First-principles data

* La₂FeAlO₆ in R-3, +3% (0001) biaxial strain: r2SCAN+rVV10 net magnetic moment 0.5 μB/atom
* Y3TiO6 in P-62m: SCAN net magnetic moment 0.1 μB/atom
* FeCl₂ in R-3m, +0.75% (0001) biaxial strain: rev-vdW-DF2 net magnetic moment 1.3 μB/atom; vs measured: unstrained FeCl2 (R-3m): saturation moment per atom 1.467 μB (single crystal, in a saturating field, 4.2 K, saturation magnetisation above the metamagnetic transition)
* Co₇Ge₂Si₂ in P3m1, +1% (10-10) biaxial strain: DFT (LDA) net magnetic moment 0.1 μB/atom
* Mo₄FeCoB₄ in P4/m, +2% (110) biaxial strain: PW91 net magnetic moment 0.2 μB/atom
* AgCrS₂ in R3m, FM: HSEsol net magnetic moment 0.8 μB/atom
* CoNi₃ in I4/mmm, uniaxial strain ε = +3% along [001]: DFT-r2SCAN net magnetic moment 1.0 μB/atom; vs measured: unstrained Co0.25Ni0.75 (alloy, Fm-3m): saturation moment per atom 0.89 μB
* CuMnSb in I-4m2, +0.75% biaxial strain in the (110) plane: DFT-PBEsol net magnetic moment 0.0 μB/atom